Task: estimate the PBEsol result for CuPdN2 (I-42d).
Answer: density of states within about 0.2 eV of the Fermi level 0.672 states/eV per atom

Task: estimate the HSE06 result for Rb2SiAsP (Ima2) (same cell size and shape as K2SiAsP).
Answer: calculated band gap 1.89 eV

Task: estimate the PET-OMAD-S (machine-learned potential) result for Ta4Al3 (I4/mmm).
Answer: volume 17.0 Å³/atom

Q: What does TM give for In4Bi (Cmce) (remark: doubtful: it includes the strain energy of another functional's geometry)?
A: The energy of formation is 0.09 eV/atom.

Q: What does SevenNet-l3i5 (machine-learned potential) give for Ca3AlO4F (I4/mcm)?
A: The elastic constant C44 is 57.80 GPa, the Poisson's ratio (Hill average) is 0.260, the longitudinal speed of sound in a polycrystal is 7.270 km/s, the transverse speed of sound in a polycrystal is 4.141 km/s and the elastic Debye temperature is 590.1 K.

Q: What does PET-OMAD-S (machine-learned potential) give for AgIn2F7 (R-3m)?
A: The volume is 13.3 Å³/atom.

Q: What does PET-OMat-S (machine-learned potential) give for CsKReBr6 (F-43m) (remark: not the ground state)?
A: The energy of formation is -1.16 eV/atom.

Task: estimate the SG4 result for A15 Nb3Ge.
Answer: volume 16.6 Å³/atom
When Nb3Ge (Pm-3n) is measured, the volume is 17.25 Å³/atom (diffraction).

Task: estimate the MACE-MPA-0 (machine-learned potential) result for Fe2Si (P-3m1) (+1% biaxial strain in the (0001) plane).
Answer: energy relative to the unstrained cell 3.096 meV/atom and mean in-plane stress, positive in tension 4.421 GPa

Q: What does PET-OMat-S (machine-learned potential) give for Co6PtNi (C2/m) ([100] axis strained uniaxially by -2.4%)?
A: The energy relative to the unstrained cell is 4.148 meV/atom and the uniaxial stress, positive in tension is -4.770 GPa.

Q: What does r2SCAN+D3(BJ) give for SbGaSeTe2 (R3m) (at p = 1 GPa)?
A: The change in volume is -3.087 %.

Q: What does HSE06 give for Bi4Sb3Se (Pm) (same cell size and shape as Bi4As3Se)?
A: The density of states within about 0.2 eV of the Fermi level is 0.363 states/eV per atom.

Q: What does WC give for Mg3LiHg2 (P4/mmm)?
A: The energy of formation is -0.31 eV/atom.

Task: estimate the PET-OMat-S (machine-learned potential) result for CoNiCuAl2 (P3m1) (remark: without LO-TO splitting).
Answer: top optical phonon 392 cm-1

Q: What does PET-OMat-S (machine-learned potential) give for TlBiCl6 (R-3m)?
A: The energy of formation is -0.83 eV/atom.

Task: estimate the N12 result for NiGeO3 (R32) (R32 order with 88% unlike pairs) (remark: not the ground state).
Answer: calculated band gap 0.60 eV